Simulation summary

rhombohedral CsPoF6 (R-3m) / r2SCAN / theoretical minimum direct band gap 0.67 eV / theoretical band gap including spin-orbit coupling 0.66 eV
KCuVBr5 (C2/c) / HSE06 / theoretical minimum direct band gap 1.54 eV
monoclinic Lu2O4 (C2/m) / GW (G0W0 from r2SCAN) / theoretical minimum direct band gap 6.72 eV / theoretical band gap including spin-orbit coupling 6.51 eV / theoretical direct band gap with SOC 6.66 eV
orthorhombic AlCuSeS (I2_12_12_1) / GW (G0W0 from r2SCAN) / theoretical minimum direct band gap 2.82 eV / theoretical band gap including spin-orbit coupling 2.81 eV / theoretical direct band gap with SOC 2.81 eV
NaMn5S8 (P1) / HSE06 / theoretical minimum direct band gap 1.00 eV
tetragonal Zn2HoCeAs2O2 (P4mm) / r2SCAN (remark: 4f levels left out) / theoretical minimum direct band gap 0.18 eV
monoclinic PuBaLiS3 (P2_1/m) / HSE06 / theoretical minimum direct band gap 1.62 eV
tetragonal ThOS (thorium oxide sulfide) (P4/nmm), r2SCAN-optimized structure / HLE17 / theoretical minimum direct band gap 1.69 eV; vs measured: optical gap = 2.22 eV (at an unstated temperature, by optical absorption, on a single crystal)
orthorhombic Li2FeCl4 (dilithium iron tetrachloride) (Cmmm) / HSE06 / theoretical minimum direct band gap 3.87 eV
tetragonal K2CeP2O8 (I4_1/amd), r2SCAN-optimized structure / G0W0 from PBE / theoretical minimum direct band gap 3.90 eV; vs measured: K2CeP2O8 (P21/c): band gap = 2.46 eV (optical absorption)
monoclinic Ca6N3Se (P2_1/m) / HSE06 / theoretical minimum direct band gap 1.41 eV
monoclinic MnRbS2 (C2/c) / HSE06 / theoretical minimum direct band gap 1.14 eV